Computed values

Zn5TeSe4 [I-4m2] by r2SCAN+rVV10 => mean atomic volume 23.5 A^3/atom
Li2ZrPtSb2 [P-4m2] by r2SCAN+rVV10 => mean atomic volume 21.1 A^3/atom
CdSb2S4 [C2/m] by DFT (r2SCAN) => mean atomic volume 27.9 A^3/atom
phosphorus oxynitride [I212121] by DFT (PBEsol) => mean atomic volume 12.6 A^3/atom
SrY4S5 [I4/mmm] by DFT (r2SCAN) => mean atomic volume 22.1 A^3/atom
BaNiGe [Pnma] by DFT (r2SCAN) => mean atomic volume 25.2 A^3/atom; vs measured: volume = 25.03 Å³/atom (293 K, diffraction)
Nb2OsB2 [P4/mnc] by DFT (r2SCAN) => mean atomic volume 11.9 A^3/atom
BaPd(SeO3)2 [C2/m] by DFT (r2SCAN) => mean atomic volume 17.1 A^3/atom
TlGaF4 [C2/c] by r2SCAN+rVV10 => mean atomic volume 14.1 A^3/atom
Y2MgGe2 [P4/mbm] by DFT (r2SCAN) => mean atomic volume 22.4 A^3/atom
LaRh6Ge4 [P-6m2] by DFT (r2SCAN) => mean atomic volume 15.8 A^3/atom
BaCaPt [P4/nmm] by r2SCAN+rVV10 => mean atomic volume 30.6 A^3/atom